Ga2NAs (R3m, No. 160), at 12 GPa
functional: mBEEF
near-Fermi-level density of states (DOS, window half-width ≈ 0.2 eV): 0.101 states/eV per atom

BaGe2Sn3 (P6/mmm, No. 191)
functional: DFT-r2SCAN
near-Fermi-level density of states (DOS, window half-width ≈ 0.2 eV): 0.434 states/eV per atom
polarization-averaged intraband plasma energy: 5.346 eV
intraband plasma energy for polarisation parallel to the basal plane: 4.058 eV
bare c-axis plasma frequency ω_p,c: 7.266 eV
ρ × λ (directional average): 15.27 10⁻¹⁶ Ω m²
basal-plane ρλ: 22.03 10⁻¹⁶ Ω m²

GePb4C (Cm, No. 8)
functional: DFT-PBEsol
near-Fermi-level density of states (DOS, window half-width ≈ 0.2 eV): 0.346 states/eV per atom

CaLaAuNi (Amm2), on the lattice of CaLaIrNi
functional: optB88-vdW
near-Fermi-level density of states (DOS, window half-width ≈ 0.2 eV): 0.756 states/eV per atom
mean Fermi speed: 3.541 10⁵ m/s

iron monotelluride (P63/mmc, No. 194)
functional: DFT-PBEsol
near-Fermi-level density of states (DOS, window half-width ≈ 0.2 eV): 0.847 states/eV per atom
mean Fermi speed: 3.340 10⁵ m/s
electron spin polarization in an energy window around E_F: -8.66 %
max. atomic spin moment m_s: 1.543 μ_B
observed: FeTe (P4/nmm): ordered moment 2.3 μB (for Fe, approximate)

La2PSe (P4/mmm, No. 123), at the lattice parameters of La2AsSe
functional: r2SCAN+D3(BJ)
near-Fermi-level density of states (DOS, window half-width ≈ 0.2 eV): 0.383 states/eV per atom
mean Fermi speed: 6.795 10⁵ m/s

Zr3NiO (Cmcm, No. 63)
functional: optB88-vdW
near-Fermi-level density of states (DOS, window half-width ≈ 0.2 eV): 0.697 states/eV per atom

Ni2CuAl (P4/mmm, No. 123)
functional: DFT (LDA)
near-Fermi-level density of states (DOS, window half-width ≈ 0.2 eV): 0.247 states/eV per atom
mean Fermi speed: 4.696 10⁵ m/s

Ba2Au4ZnGaIn2 (C222)
functional: PBEsol+D3(BJ)
near-Fermi-level density of states (DOS, window half-width ≈ 0.2 eV): 0.549 states/eV per atom

LaIn2Al (P4/mmm)
functional: DFT-HSE06
near-Fermi-level density of states (DOS, window half-width ≈ 0.2 eV): 0.479 states/eV per atom
Voigt–Reuss–Hill shear modulus: 36.25 GPa
Young's modulus E in the Hill approximation: 89.92 GPa
C11: 105.9 GPa
C12: 33.62 GPa
C13: 34.34 GPa

iron monoaluminide (Imma, No. 74), at 2 GPa
functional: DFT (LDA)
near-Fermi-level density of states (DOS, window half-width ≈ 0.2 eV): 0.709 states/eV per atom
mean Fermi speed: 3.219 10⁵ m/s
electron spin polarization in an energy window around E_F: -50.73 %
max. atomic spin moment m_s: 2.077 μ_B
observed: FeAl (Pm-3m) at ambient pressure: ordered moment 0 μB (for Fe)

Pd2Cd5Cu (Cmmm, No. 65)
functional: DFT-PBEsol
near-Fermi-level density of states (DOS, window half-width ≈ 0.2 eV): 0.312 states/eV per atom

CuAg3 (Pm-3m), on the lattice of PdAg3
functional: DFT-r2SCAN
near-Fermi-level density of states (DOS, window half-width ≈ 0.2 eV): 0.271 states/eV per atom
polarization-averaged intraband plasma energy: 8.641 eV
ρ × λ (directional average): 8.766 10⁻¹⁶ Ω m²

HfRuGa5 (P4/mmm, No. 123)
functional: DFT (LDA)
near-Fermi-level density of states (DOS, window half-width ≈ 0.2 eV): 0.376 states/eV per atom

HfRuVSi2 (I-4m2)
functional: PBEsol+SOC
near-Fermi-level density of states (DOS, window half-width ≈ 0.2 eV): 1.010 states/eV per atom
max. atomic spin moment m_s: 0.531 μ_B
magnitude of the largest atomic orbital magnetic moment: 0.013 μ_B

Zr2Bi (I4/mmm), on the lattice of Ti2Bi
functional: DFT-PBEsol
near-Fermi-level density of states (DOS, window half-width ≈ 0.2 eV): 0.761 states/eV per atom

3R-tantalum disulphide, -2% uniaxial deformation along [0001]
functional: r2SCAN+D3(BJ)
near-Fermi-level density of states (DOS, window half-width ≈ 0.2 eV): 0.747 states/eV per atom
mean Fermi speed: 2.702 10⁵ m/s
strain-induced change in total energy: 1.361 meV atom⁻¹
uniaxial normal stress (compression negative): -1.206 GPa

ZrHfZn4 (F-43m, No. 216)
functional: r2SCAN+rVV10
near-Fermi-level density of states (DOS, window half-width ≈ 0.2 eV): 1.149 states/eV per atom

TaNbMo4 (P-3m1, No. 164)
functional: DFT-HSE06
near-Fermi-level density of states (DOS, window half-width ≈ 0.2 eV): 0.433 states/eV per atom

Mg4PdAg2 (R-3m, No. 166)
functional: TASK
near-Fermi-level density of states (DOS, window half-width ≈ 0.2 eV): 0.330 states/eV per atom

Pt3CuAl2 (P3m1, No. 156), (0001) plane strained biaxially by +1.2%
functional: rMS-RPBEl
near-Fermi-level density of states (DOS, window half-width ≈ 0.2 eV): 0.487 states/eV per atom
strain-induced change in total energy: 3.456 meV atom⁻¹
average in-plane stress (tensile positive): 3.192 GPa

HfTaV4 (F-43m, No. 216)
functional: DFT-HSE06
near-Fermi-level density of states (DOS, window half-width ≈ 0.2 eV): 1.622 states/eV per atom

Sc2CH2 (P-3m1)
functional: LDA (VWN)
near-Fermi-level density of states (DOS, window half-width ≈ 0.2 eV): 0.150 states/eV per atom

Y6LuScO2 (Fm-3m)
functional: rMS-RPBEl
near-Fermi-level density of states (DOS, window half-width ≈ 0.2 eV): 1.296 states/eV per atom

Mg2Rh (C2/c, No. 15)
functional: DFT-r2SCAN
near-Fermi-level density of states (DOS, window half-width ≈ 0.2 eV): 0.431 states/eV per atom
polarization-averaged intraband plasma energy: 4.626 eV
ρ × λ (directional average): 13.73 10⁻¹⁶ Ω m²

Mn2Ge (P63/mmc, No. 194)
functional: DFT-r2SCAN
near-Fermi-level density of states (DOS, window half-width ≈ 0.2 eV): 0.501 states/eV per atom
electron spin polarization in an energy window around E_F: -23.37 %
max. atomic spin moment m_s: 3.460 μ_B

CuAg2SnTe4 (I-42m, No. 121)
functional: DFT (LDA)
near-Fermi-level density of states (DOS, window half-width ≈ 0.2 eV): 0.483 states/eV per atom

Ga3Al2N4P (R3m), -1% biaxial strain in the (10-10) plane
functional: DFT-HSE06
near-Fermi-level density of states (DOS, window half-width ≈ 0.2 eV): 0.043 states/eV per atom
strain-induced change in total energy: 2.818 meV atom⁻¹
average in-plane stress (tensile positive): -3.556 GPa

LuLaC2 (R-3m, No. 166), at the lattice parameters of LuLaO2
functional: DFT (LDA)
near-Fermi-level density of states (DOS, window half-width ≈ 0.2 eV): 1.219 states/eV per atom

NbRuPtCu (Pmmm)
functional: DFT (LDA)
near-Fermi-level density of states (DOS, window half-width ≈ 0.2 eV): 0.247 states/eV per atom
mean Fermi speed: 5.011 10⁵ m/s

In2NSb (Pmc21, No. 26)
functional: DFT-PBEsol
near-Fermi-level density of states (DOS, window half-width ≈ 0.2 eV): 0.247 states/eV per atom

niobium gallium carbide (R3m, No. 160)
functional: DFT-r2SCAN
near-Fermi-level density of states (DOS, window half-width ≈ 0.2 eV): 0.379 states/eV per atom
mean Fermi speed: 4.983 10⁵ m/s
polarization-averaged intraband plasma energy: 4.712 eV
intraband plasma energy for polarisation parallel to the basal plane: 5.507 eV
bare c-axis plasma frequency ω_p,c: 2.437 eV
ρ × λ (directional average): 13.02 10⁻¹⁶ Ω m²